- Al1 Cl3 (C2/m, #12), two-dimensional crystal, 2-layer-thick film: LDA calculated minimum direct energy gap 5.193 eV
- Al1 Bi1 S3 (P3m1, #156), two-dimensional crystal, 1 layer thick: HSEsol calculated minimum direct energy gap 2.618 eV
- B2 Mg1 O6 Sr2(100) slab (C2/m, #12), d_slab = 3.9 Å: PBEsol calculated minimum direct energy gap 2.739 eV [observed: bulk B2 Mg1 O6 Sr2 (C2/m): optical gap = 7.21 eV (single crystal, UV cut-off edge in transmission)]
- zinc-blende Sn0.5Ge0.5(110) slab, hydrogen-terminated film, 11.0 Å thick: PBEsol calculated minimum direct energy gap 0.349 eV
- fluorite-type SrCl2 (Fm-3m), (111) surface, 8.0 Å film: r2SCAN+rVV10+SOC calculated minimum direct energy gap 6.147 eV [observed: bulk SrCl2 (Fm-3m): band gap = 7.5 eV (Cl K and L2)]
- Mg1 S2(11-20) slab (R-3m, #166), d_slab = 5.9 Å: HSE06 calculated minimum direct energy gap 2.456 eV
- P1 Te3 Zn1 (C2/m, #12), two-dimensional crystal, 2-layer-thick film: HSE06 calculated minimum direct energy gap 1.015 eV
- Janus SnSSe, two-dimensional crystal, 1 layer thick: HSE06 calculated minimum direct energy gap 2.142 eV